First-principles data

With DFT (PBE), we obtain for an isolated sheet of Sb<sub>6</sub>SSe<sub>2</sub>Te<sub>6</sub> a calculated band gap of 0.8 eV.

Calculations on perovskite YLaO<sub>3</sub> with DFT (PBE) yield a lattice constant a of 6.105 Å, a lattice constant b of 8.586 Å, a lattice constant c of 5.901 Å, a density of 5.922 g/cm³ and a mean distance to the nearest neighbour of 2.286 Å. In experiments on it, a = 6.086, b = 8.511, c = 5.89 Å (powder, diffraction, on the paper's own axes).

With DFT-LDA, we obtain for GaIn<sub>3</sub>N<sub>4</sub> (space group No. 186) (-1% biaxial strain parallel to (10-10)) (remark: doubtful: the gap is so narrow that the bands may be inverted) an electron effective mass of 0.04 electron masses.

Calculations on B<sub>2</sub>NAs (space group No. 8) (with the lattice vectors of B<sub>2</sub>NP) with DFT (PBE) yield a mean distance to the nearest neighbour of 1.610 Å and a mean distance from the As site to its 4 nearest neighbours of 1.968 Å.

Calculations on rutile MoO<sub>2</sub> with r2SCAN meta-GGA yield a lowest optical phonon at the zone centre (negative if imaginary) of 160.4 cm⁻¹.

With DFT (PBEsol), we obtain for ZnGaInO<sub>4</sub> (space group No. 160) (-1.2% biaxial strain parallel to (0001)) (remark: doubtful) a static dielectric constant of 11.

Calculations on V<sub>4</sub>BiLiO<sub>12</sub> (space group No. 2) with r2SCAN meta-GGA yield a hole mass (harmonic mean over directions) of 1.048 m_e.

With r2SCAN meta-GGA, we obtain for fluorite-type SnO<sub>2</sub> (space group No. 225) (with the lattice vectors of ZrO<sub>2</sub>) a shear modulus (Hill average) of 64.07 GPa, a Young's modulus (Hill average) of 175.0 GPa, an elastic constant C11 of 538.6 GPa, an elastic constant C12 of 56.46 GPa and an elastic constant C44 of 14.39 GPa. In the lab, unstrained SnO2 (P42/mnm) shows a Young's modulus of 263 GPa (298 K). In the lab, unstrained SnO2 (rutile, P42/mnm) shows a shear modulus of 101.8 GPa.

Calculations on NbZrHf<sub>2</sub>O<sub>8</sub> (space group No. 25) (+1.5% biaxial (001) strain at constant perpendicular cell length) with DFT (PBEsol) (remark: doubtful) yield a density of states within about 0.4 eV of the Fermi level of 0.253 states/eV per atom.

Calculations on BaPb2P2 (space group P-3m1) with DFT-LDA yield a formation energy of -0.5 eV per atom.

With rev-vdW-DF2, we obtain for TiSiS<sub>2</sub> (space group No. 25) a lattice constant a of 3.302 Å, a lattice constant b of 3.355 Å, a lattice constant c of 6.327 Å, a density of 3.318 g/cm³ and a mean distance to the nearest neighbour of 2.470 Å.

With r2SCAN meta-GGA, we obtain for LaTeCl (space group P4/nmm) (-3.6% uniaxial strain along [110]) an electron effective mass of 0.42 electron masses.

Calculations on Hg7S6Se (space group Imm2) with Stillinger-Weber (force field) yield a shear modulus (Hill average) of 23.33 GPa, a Young's modulus (Hill average) of 62.58 GPa, a Poisson's ratio (Hill average) of 0.341, a longitudinal speed of sound in a polycrystal of 3.528 km/s, a transverse speed of sound in a polycrystal of 1.732 km/s and an elastic Debye temperature of 196.6 K.

With PET-MAD-S 1.6 (machine-learned potential), we obtain for Zr2TiSnS8 (space group C2/m) (remark: without LO-TO splitting) a highest zone-center phonon of 349 cm⁻¹.

Calculations on Pd (space group Fm-3m) with DFT-LDA yield a volume of 14 Å³ per atom. When it is measured, the volume is 14.75 Å³/atom (diffraction).

Calculations on IrSrBa<sub>2</sub>O<sub>6</sub> (space group No. 225) with AM05 (remark: not the ground state) yield a magnetic moment of 0.3 μB per atom.

With DFT (PBEsol), we obtain for ZnSr<sub>2</sub>N<sub>2</sub> (space group No. 139) (-2% biaxial strain parallel to (100)) an energy relative to the unstrained cell of 8.334 meV/atom and a mean in-plane stress, positive in tension of -3.586 GPa.

Calculations on GeC<sub>5</sub>Si<sub>2</sub> (space group No. 8) (+1% strain applied along the [100] axis) with MACE-MPA-0 (machine-learned potential) yield an energy relative to the unstrained cell of 1.400 meV/atom and a uniaxial stress, positive in tension of 4.563 GPa.

With DFT (PBEsol), we obtain for LaAgO2 (space group R-3m) (at 5 GPa) a lowest optical phonon at the zone centre (negative if imaginary) of 85.54 cm⁻¹, a mean electronic relative permittivity of 5.056 and a long-wavelength refractive index (mean over directions) of 2.249.

With DFT (PBEsol), we obtain for AlGa<sub>2</sub>As<sub>3</sub> (space group No. 8) (ordered, space group Cm, 50% unlike pairs) a hole mass (harmonic mean over directions) of 0.121 m_e.

Calculations on PtPdSe<sub>4</sub>O<sub>10</sub> (space group No. 2) with PBE0@PBE yield a calculated band gap of 3.0 eV.

Calculations on a sheet of GeSc2Te4 with PW91 yield a calculated smallest direct gap of 1.170 eV.

Calculations on MoW<sub>3</sub>Si<sub>8</sub> (space group No. 12) (at 8 gigapascals) with DFT (PBEsol) yield a longest distance from W to its first shell of neighbours of 2.594 Å and a change in volume of -3.209 %.

Calculations on TiZrSr<sub>2</sub>O<sub>6</sub> (space group No. 87) with rev-vdW-DF2 yield an electron effective mass of 0.73 electron masses.

Calculations on PtNi (space group No. 166) with revPBE (remark: doubtful: it includes the strain energy of another functional's geometry) yield a formation energy of 0.0 eV per atom. In experiments on PtNi (P4/mmm), the formation enthalpy is -19 kJ/mol (298 K, calorimetry).

Calculations on MoCrTaC<sub>3</sub> (space group No. 156) (+2% biaxial strain parallel to (0001)) with DFT (PBE) yield a calculated band gap of 0.0 eV.

With PET-MAD-S 1.6 (machine-learned potential), we obtain for Ru<sub>3</sub>Cr<sub>3</sub>P<sub>2</sub> (space group No. 6) (+1% biaxial strain parallel to (010)) an energy relative to the unstrained cell of 3.569 meV/atom and a mean in-plane stress, positive in tension of 4.517 GPa.

Calculations on rhombohedral Al<sub>4</sub>C<sub>3</sub> (space group No. 166) with DFT (PBE) yield a lattice constant a of 3.356 Å, a lattice constant c of 25.13 Å, a density of 2.926 g/cm³, a mean distance to the nearest neighbour of 1.976 Å, a shortest distance from C to its first shell of neighbours of 1.930 Å and a longest distance from C to its first shell of neighbours of 2.181 Å. As measured, it has a = 3.33, c = 24.89 Å (X-ray diffraction) and a density of 2.95 g/cm³ (hexagonal, 298 K).

With PET-OMAD-S (machine-learned potential), we obtain for Mo<sub>8</sub>ZrHf<sub>3</sub> (space group No. 160) (-0.8% biaxial strain parallel to (0001)) a volume of 17 Å³ per atom.

With PET-OMat-S (machine-learned potential), we obtain for Zn<sub>2</sub>CdPSb (space group No. 99) (remark: without LO-TO splitting) a highest zone-center phonon of 209 cm⁻¹.

Calculations on Fe<sub>2</sub>P (space group No. 225) with PW91 yield a magnetic moment of 0.7 μB per atom. In experiments on Fe2P (hexagonal Fe2P type, P-62m), the saturation moment per atom is 0.9567 μB (magnetisation).

Calculations on Na<sub>3</sub>PAs<sub>2</sub>Cl<sub>2</sub> (space group No. 42) with PBE+D4 (remark: doubtful: it includes the strain energy of another functional's geometry) yield a formation energy of -0.7 eV per atom.